Calculated properties

DFT-PBEsol predicts that B2 MgRh has a volume per atom of 14.6 A^3/atom. When MgRh (Pm-3m) is measured, the volume is 14.88 Å³/atom (diffraction).
r2SCAN+rVV10 predicts that chalcopyrite CuGaSe2 has a volume per atom of 21.5 A^3/atom. In the lab, it shows a volume of 21.76 Å³/atom (293 K, diffraction).